First-principles data

[DFT-r2SCAN] CuPt14IrSi8 [P-42m, no. 111], (112) surface plane: CH4 adsorption energy ΔE_ads in the molecular state from r2SCAN = -0.13 eV
[DFT-r2SCAN] Ti29N35 [P-1, no. 2], (001) surface plane: E_surf = 1.31 J/m²
[HSE06+D3] Mo17SiS36 [P-6m2, no. 187] (remark: the magnetic order is undecided): net magnetization = 0.00 μB/atom
[DFT-HSE06] CuPt-ordered GaAs0.5P0.5: calculated bandgap energy = 1.86 eV [experiment: GaAs0.5P0.5 (alloy, F-43m): band gap = 2.0 eV (300 K)]
[RPBE] hexagonal Laves phase Be2Fe, (11-20) surface plane: RPBE adsorption energy of N = -1.78 eV
[HSE06+D3] Cu2CdGeTe4 [I-42m]: calculated bandgap energy = 0.81 eV
[DFT-r2SCAN] Gd4Au2O9 [Pbcn]: crystallographic density D_x = 9.37 g/cm3, energy relative to the most stable decomposition products = 1 meV atom⁻¹, E_coh per atom = 5.85 eV atom⁻¹
[r2SCAN+rVV10] CdCl2 [R-3m, no. 166]: net magnetization = 0.00 μB/atom